Simulation summary

At the HSE06 hybrid DFT level, In6S7 (space group P21/m) shows a formation energy per atom of -0.62 eV per atom.
According to RPBE, diopside (CaMgSi2O6) (space group C2/c) has a bulk modulus B of 86 GPa. Experiment gives CaMgSi2O6 (C2/c) a bulk modulus of 113 GPa (diopside, single crystal, isothermal, static compression).
According to PBE+D3, tetragonal Mo2N has a spin moment of molybdenum of 0.00 Bohr magnetons.
At the r2SCAN meta-GGA level, LiNO3 (space group R-3c) shows a formation energy per atom of -1.03 eV per atom. In the lab, it shows a formation enthalpy of -482.9 kJ/mol (298.15 K, National Bureau of Standards evaluation of thermochemical measurements).
At the vdW-DF-cx level, NH4Cl phase III shows a bulk modulus B of 26 GPa. Experimentally, NH4Cl (solid, Pm-3m) has a bulk modulus of 18.5 GPa (single crystal, 290 K, single-crystal elastic constants).
According to revPBE, K2SO4 (space group Pnma) has a unit-cell parameter a of 7.818 Å, a lattice parameter b of 6.013 Å and a c-axis lattice parameter of 10.596 Å. Measurements on K2SO4 (Pnma) find a = 7.429, b = 5.73, c = 10.01 Å (100 K, diffraction, on the paper's own axes).
According to revPBE+D3, Cu3Mg(OH)6Cl2 (space group P-3m1) has a unit-cell parameter a of 6.254 Å and a c-axis lattice parameter of 5.663 Å. In experiments on it, a = 6.273, c = 5.747 Å (293 K, diffraction).
According to HSEsol, Na2Ti3O7 (space group P21/m) has a unit-cell parameter a of 8.501 Å, a lattice parameter b of 3.755 Å, a c-axis lattice parameter of 9.045 Å and a β of 101.67 deg.
According to PET-OMATPES (a learned potential that was trained on r2SCAN), at its own relaxed structure and not DFT's, rock salt VO (space group Fm-3m) has a formation energy per atom of -2.01 eV per atom. When VO (Fm-3m) is measured, the formation enthalpy is -431.8 kJ/mol (face-centred cubic, 298 K).
At the r2SCAN meta-GGA level, Rh2TiSn (space group I4/mmm) shows an energy required to separate the solid into free neutral atoms of 5.46 eV per atom.
At the PBE0 level, HoPO4 (space group I41/amd) shows a highest phonon frequency as q → 0 including the nonanalytic term of 1206 1/cm.
At the B3LYP level, Nd2Te3 (space group Pnma) (on the r2SCAN+rVV10 structure) (remark: 4f levels left out) shows a calculated bandgap of 0.89 eV. Experiment gives Nd2Te3 (phase not stated) a band gap of 0.8 eV.
At the optB86b-vdW level, BaMnF4 (space group Cmc21) shows a spin moment of manganese of 4.08 Bohr magnetons. In experiments on it, the ordered moment is 4.8 μB (for Mn, neutron diffraction).
At the revPBE+D3 level, monoclinic perovskite BiMnO3 (space group C2/c) (remark: the same as without the splitting, since it is a metal in revPBE+D3) shows a highest phonon frequency as q → 0 including the nonanalytic term of 523 1/cm.
According to DFT (PBEsol), HgCr2S4 (space group Fd-3m) has a magnetic moment per atom of 0.86 Bohr magnetons per atom. Measurements on HgCr2S4 (Fd-3m) find a saturation moment per atom of 0.78 μB (spinel, in a saturating field, metamagnetic, spiral order in zero field).
At the r2SCAN0 level, cubic BaSnO3 (space group Pm-3m) (on the r2SCAN structure) shows a calculated bandgap of 3.74 eV. Experimentally, it has a band gap of 3.1 eV (perovskite).
At the LAK level, Cs3Sb2I9 (space group P-3m1) shows a unit-cell parameter a of 8.567 Å and a c-axis lattice parameter of 10.606 Å. Experiment gives it a = 8.46, c = 10.398 Å (diffraction).
According to r2SCAN0, zinc blende CdSe has an atomic volume of 28.5 Å³ per atom. Experimentally, CdSe (P63mc) has a volume of 28.05 Å³/atom (diffraction).
According to DFT (PBE), zinc blende CuBr has a unit-cell parameter a of 5.724 Å. In experiments on it, a = 5.691 Å (zincblende).
At the r2SCAN+rVV10 level, CeCu2Si2 (space group I4/mmm) shows a unit-cell parameter a of 4.050 Å and a c-axis lattice parameter of 9.893 Å. Experimentally, it has a = 4.1, c = 9.91 Å (X-ray powder diffraction).
According to r2SCAN+rVV10, KSb5S8 (space group Pc) has an atomic volume of 25.8 Å³ per atom.
According to r2SCAN meta-GGA, thenardite-type Cd2SiO4 has a unit-cell parameter a of 6.013 Å, a lattice parameter b of 9.815 Å and a c-axis lattice parameter of 11.871 Å. Experiment gives it a = 6.011 Å (single crystal, single-crystal X-ray diffraction, on the paper's own axes).
According to HSE06 hybrid DFT, CrCl3 (space group C2/m) has an atomic volume of 26.4 Å³ per atom. In the lab, CrCl3 (P3212) shows a volume of 22.60 Å³/atom (diffraction).
According to DFT (PBE), cubic Laves phase HfCo2 has a unit-cell parameter a of 6.886 Å. Measurements on it find a = 6.896 Å (C15, 298 K).
At the PBE0 level, CeRhAs (space group Pnma) shows a formation energy per atom of -1.36 eV per atom.
At the vdW-DF3-opt2 level, pyrite-type RhSe2 shows a magnetic moment per atom of 0.00 Bohr magnetons per atom.
At the HSE06 hybrid DFT level, Tl2Hg3Te4 (space group C2/c) shows a formation energy per atom of -0.29 eV per atom.
According to r2SCANh, hexagonal perovskite Ba3MgSb2O9 has an atomic volume of 14.2 Å³ per atom. In experiments on Ba3MgSb2O9 (P63/mmc), the volume is 14.21 Å³/atom (diffraction).
At the DFT (PBEsol) level, sulvanite-type Cu3NbS4 shows a calculated bandgap of 1.65 eV.
At the vdW-DF3-opt2 level, NbSe3 (space group P21/m) shows an effective isotropic shear modulus μ of 26.6 GPa, a polycrystalline Young's modulus E of 67.3 GPa, an isotropic Poisson ratio ν of 0.264, a C11 of 59.2 GPa, a C12 of 20.4 GPa and a C13 of 30.3 GPa. Experiment gives NbSe3 (P21/m) a Young's modulus of 250 GPa (298 K, along chain axis, vibrating reed).
At the vdW-DF3-opt2 level, Pd2ZrGa (space group Fm-3m) shows a formation energy per atom of -0.73 eV per atom.
According to optB88-vdW, MoI2 (space group Cmce) has an atomic volume of 35.4 Å³ per atom. When it is measured, the volume is 34.64 Å³/atom (diffraction).